Q: What does r2SCAN give for Sc2GaO3(BO3) in C2/m (temperature: 300)?
A: The share of the heat-carrying phonons' scattering that is by four-phonon collisions at 300 K by the Boltzmann equation in r2SCAN is 8 % and the free path beyond which half of the heat is carried at 300 K by the Boltzmann equation in r2SCAN is 32.4 nm.

Q: What does r2SCAN give for CaZrN₂ in R3̄m, #166?
A: The electronic permittivity behind the polarons is 8.59 and the static permittivity behind the polarons is 77.4.

In the lab, ZrGe2 (Cmcm) shows a volume of 17.78 Å³/atom (diffraction).
Q: What does r2SCAN+rVV10 give for ZrGe2 in Cmcm?
A: The volume is 18.1 Å³/atom.

Experimentally, LiNbO3 (R-3) has a highest zone-centre phonon of 738 cm⁻¹ (powder, Raman scattering).
Q: What does HSE06 give for LiNbO3 in Pnma (remark: without LO-TO splitting)?
A: The top optical phonon is 910 cm-1.

In experiments on RhSbS (P213), the density is 7.79 g/cm³ (pyrite type, 298 K, ordered, X-ray density).
Task: estimate the r2SCAN result for RhSbS in P213.
Answer: density 7.63 g/cm³, energy above competing phases -131 meV/atom and cohesive energy 4.32 eV/atom

Q: What does PBEsol give for Sr2Zn3 in Cmcm?
A: The net moment is 0.00 μB/atom.

Task: estimate the r2SCAN result for Tl₂BaS₂ in R3̄m, #166.
Answer: density 6.32 g/cm³, energy above competing phases 0 meV/atom and cohesive energy 3.66 eV/atom

Q: What does PBEsol give for beta-boron trioxide in Cmc2₁, #36?
A: The computed least direct gap is 8.71 eV.

Task: estimate the r2SCAN result for Ta₂MoH₂ in Imm2, #44.
Answer: highest vibration at Γ, without the longitudinal shift 1512 cm⁻¹, lowest optical vibration 120 cm⁻¹ and frequency of H with the other atoms held 1305 cm⁻¹

Task: estimate the r2SCAN result for stibiocolumbite (NbSbO₄).
Answer: computed Kane energy of the transition across the least direct gap 0.04 eV

Q: What does r2SCAN give for Co3Cu2Be3Si in I4mm?
A: The density is 7.02 g/cm³, the cohesive energy is 4.49 eV/atom and the states at Fermi level is 0.23 per eV per atom.

Task: estimate the G0W0@r2SCAN result for BiScO₄ in Cmmm, #65 (start: r²SCAN).
Answer: least direct gap by G0W0 from r2SCAN 1.92 eV and excess of the least direct gap over the band gap by G0W0 from r2SCAN 0.00 eV